Computed values

Bi2MgO4 (P42/mbc)
functional: a calculation of effective masses (r2SCAN on HSE06's structure, without spin-orbit coupling)
conduction-band density of states effective mass: 2.30 m_0
DOS effective mass md* for holes: 4.53 m_0
average hole effective mass: 2.04 m_0
smallest vertical gap to the next band up among states near the conduction band edge: 0.05 eV
m*e along the lightest axis: 0.57 m_0
electron effective mass in the heaviest direction: 3.81 m_0

cesium neodymium zinc telluride CsNdZnTe3 (Cmcm)
functional: r2SCAN meta-GGA
formation energy per atom: -1.33 eV per atom

Fe2P-type Pt2Ge
functional: r2SCAN meta-GGA
net spin moment: 0.00 μ_B/atom

KAgGaAlO4 (Pc)
functional: r2SCAN meta-GGA
formation energy per atom: -2.05 eV per atom

vanadium mercury boride V9Hg2B16 (R-3m)
functional: r2SCAN meta-GGA
theoretical band gap: 0.00 eV

Li3Ta8Ir8Al3Sn5 (Pmm2)
functional: r2SCAN meta-GGA
net spin moment: 0.00 μ_B/atom

Ra3Mo2O9 (R-3c)
functional: r2SCAN+U
atomic volume: 15.7 Å3/atom

HfTa2Nb2W12Os2 (Cmmm)
functional: r2SCAN meta-GGA
atomic volume: 16.3 Å3/atom

Ca3AgSi3 (C2/m)
functional: r2SCAN meta-GGA
formation energy per atom: -0.55 eV per atom

Y6HfN6F2 (R-3m)
functional: r2SCAN+rVV10
formation energy per atom: -2.42 eV per atom

Te3SO12 (P-1)
functional: HSE06 hybrid DFT
theoretical smallest valence-to-conduction band separation at the same k-point: 2.15 eV

Si27O52 (C2)
functional: r2SCAN meta-GGA
theoretical band gap: 4.89 eV

Ag2Sb2O7 (Fd-3m)
functional: r2SCAN meta-GGA
remark: the magnetic order is undecided
net spin moment: 0.15 μ_B/atom

calcium hafnium nitride CaHfN2 (R-3m)
functional: DD-r2SCANH with spin-orbit coupling
minimum direct energy gap less the fundamental gap with the dielectric-dependent hybrid DD-r²SCANH: 0.79 eV

Hg26SiCS26 (F-43m), without spin polarization
functional: HSEsol
formation energy per atom: -0.19 eV per atom

intermetallic Pd5Tl3 (Cmcm)
functional: r2SCAN meta-GGA
theoretical band gap: 0.00 eV

Sr13LuCu27PdO28 (P1)
functional: B3LYP
theoretical band gap: 2.65 eV

platinum germanide Pt8Ge (P-31m), (2-1-11) facet
functional: r2SCAN meta-GGA
surface energy: 1.44 J/m^2

cubic antiperovskite Na3OCl
functional: r2SCAN meta-GGA
atomic volume: 17.8 Å3/atom
experiment: volume 18.18 Å³/atom (diffraction)

La3AsSe3 (R3c)
functional: r2SCAN+rVV10
formation energy per atom: -2.23 eV per atom

Cs2NaLi4SbTe2 (R3m)
functional: HSE06+D3
theoretical band gap: 1.78 eV

Li6WN4 (P42/nmc), (001) surface
functional: r2SCAN meta-GGA
surface energy: 1.09 J/m^2

L10 MnPd (110) surface
functional: RPBE
DFT (RPBE) adsorption energy for O*: -0.15 eV
E_ads of CO (RPBE): -0.69 eV
relative adsorption energy Ead(O) − Ead(CO) at the RPBE level: 0.54 eV

nickel tin antimonide Ni4Sn3Sb (Pmm2)
functional: r2SCAN+rVV10
formation energy per atom: -0.27 eV per atom

indium aluminum chloride InAlCl4 (P212121)
functional: r2SCAN meta-GGA
ρ_calc: 2.55 g/cc
E_hull (compound itself excluded from the hull): -50 meV/atom
cohesive energy: 3.43 eV per atom

wurtzite-stannite Cu2HgSiS4
functional: r2SCAN meta-GGA
theoretical band gap: 0.74 eV

AlN (Fm-3m), (100) surface, atoms: as cut, against: Si
functional: r2SCAN+rVV10
ionisation energy I at the semilocal level: 4.26 eV
electron affinity at the semilocal level: -1.32 eV
experiment: AlN (P63mc): ionisation energy 9.5 eV (air-exposed epitaxial film, unchanged after sputter and anneal, synchrotron ARUPS); AlN (phase not stated): electron affinity 1.9 eV (clean surface, approximate)

AcZrO2N (Pc)
functional: r2SCAN meta-GGA
G-modulus: 90 GPa
Young's modulus: 231 GPa

zinc gold hafnium oxide Zn14AuHf13O42 (P1), compare: mixture
functional: RPBE
RPBE band gap: 0.56 eV

Ta5NbIr4Pt2Al4Sb2 (C2), neutral Pt vacancy, Pt-rich
functional: r2SCAN meta-GGA
formation energy E_f: 5.77 eV

Ti3Nb2Ru2 (R-3m)
functional: r2SCAN meta-GGA
G-modulus: 83 GPa
Young's modulus: 217 GPa

NdTbGaAlO6 (P-1)
functional: HSE06 hybrid DFT
atomic volume: 10.9 Å3/atom